{"formula": "monoclinic TaMoS4", "sg": "Cm", "xc": "PBE+D3(BJ)", "density of states within about 0.2 eV of the Fermi energy [states/eV per atom]": 0.452}
{"formula": "monoclinic VPtSe2Te2", "sg": "Pm", "case": "As_Se (next to 2 Pt and 1 V), 1 out of 8", "xc": "hybrid DFT (HSE06)", "total magnetization of the cell [μ_B]": 4.377, "largest atomic spin magnetic moment [μ_B]": 1.480}
{"formula": "Ti2GeSi3", "sg": "C2", "case": "(100) surface, 6.3 Å film", "xc": "vdW-DF-cx", "electron work function [eV]": 4.35}
{"formula": "(110) zinc-blende GaAs surface", "sg": "F-43m", "case": "22.0 Å slab", "measured": "surface energy = 0.86 J/m² (zinc-blende, (110) face)", "xc": "Tersoff (force field)", "E_surf [J m⁻²]": 0.92}
{"formula": "Hf4Zr4SiCN6", "sg": "P2/m", "xc": "DFT (PBE)", "enthalpy of formation [eV per atom]": -1.39}
{"formula": "ordered Mg0.5Cd0.5S", "case": "thin film exposing the (11-20) face, ~8 Å slab cut parallel to the {110} planes of the cubic parent structure", "xc": "WC", "VBM depth below vacuum [eV]": 6.28}
{"formula": "CoNiSi2", "sg": "P21", "case": "(100) surface, 13.2 Å film", "xc": "MACE-MPA-0 (machine-learned potential)", "E_surf [J m⁻²]": 1.96}
{"formula": "nevskite (BiSe)", "case": "neutral Se_Bi (site 3 of 3), simulation box of 36 atoms", "xc": "PBE+D3(BJ)", "mean outward NN displacement Δr around the defect [angstrom]": 0.046, "max. displacement of host atoms [angstrom]": 0.119}
{"formula": "tetragonal Y2CdS4", "sg": "I41/amd", "case": "Bi_Cd, 1 out of 4", "xc": "MACE-MPA-0+D3(BJ) (machine-learned potential)", "substitution energy [eV]": 1.29}
{"formula": "(110) tetragonal TiVC2 surface", "sg": "P4/mmm", "case": "10.5 Å slab", "xc": "DFT-LDA", "remark": "doubtful: it includes the strain energy of another functional's geometry", "E_surf [J m⁻²]": 1.87}
{"formula": "(001) monoclinic NiAl5 surface", "sg": "P2/m", "case": "19.7 Å slab", "xc": "DFT-LDA", "calculated electronic band gap [eV]": 0.00}
{"formula": "(111) cubic Cs2GeI6 surface", "sg": "Fm-3m", "case": "19.6 Å slab", "xc": "DFT (r2SCAN)", "remark": "doubtful: it includes the strain energy of another functional's geometry", "E_surf [J m⁻²]": 0.07}
{"formula": "monoclinic In2AlGaSe2Te2", "sg": "Pm", "xc": "PET-OMat-S+D3(BJ) (machine-learned potential)", "volume [A^3/atom]": 29.6}
{"formula": "Ga2AlN3", "sg": "Imm2", "case": "(010) surface, 9.5 Å film", "xc": "DFT (PBEsol)", "EA [eV]": 3.85}
{"formula": "rhombohedral Ti2RuNiSi2", "sg": "R-3m", "case": "neutral Ni_i, simulation box of 24 atoms", "xc": "DFT-LDA", "max. displacement of host atoms [angstrom]": 2.817}
{"formula": "monoclinic ordered GeS0.2Te0.8", "sg": "Cm", "xc": "DFT (PBE)", "remark": "doubtful: it includes the strain energy of another functional's geometry", "enthalpy of formation [eV per atom]": -0.08}
{"formula": "cubic SnOS", "sg": "P213", "case": "neutral V_S, 24-atom cell, chemical potentials of the pure elements", "xc": "vdW-DF2", "remark": "doubtful: it includes the strain energy of another functional's geometry", "ΔEf [eV]": 0.44}
{"formula": "(110) antifluorite Li2Se surface", "case": "4.3 Å slab", "xc": "HSE06@PBE", "calculated electronic band gap [eV]": 3.98}
{"formula": "(100) monoclinic Pb4SSe2Te surface", "sg": "C2/m", "case": "7.1 Å slab", "xc": "PBE0@PBE", "VBM depth below vacuum [eV]": 5.83}
{"formula": "o-P2O5", "case": "neutral V_O (site 3 of 3), 42-atom supercell, P-rich conditions", "xc": "DFT (r2SCAN)", "remark": "doubtful: it includes the strain energy of another functional's geometry", "ΔEf [eV]": 1.78}
{"formula": "monoclinic ordered Na0.5Li0.5C", "sg": "C2", "case": "neutral V_C (site 3 of 3), 24-atom cell, chemical potentials of the pure elements", "xc": "DFT (PBE)", "ΔEf [eV]": 3.52}
{"formula": "monoclinic Nb3WO8", "sg": "C2/m", "xc": "optB88-vdW", "calculated electronic band gap [eV]": 0.00}
{"formula": "α-SnO", "measured": "volume = 17.48 Å³/atom (diffraction)", "xc": "DFT-LDA", "volume [A^3/atom]": 16.9}
{"formula": "In2Ga2AsN3", "sg": "Pm", "xc": "DFT (PBEsol)", "volume [A^3/atom]": 15.7}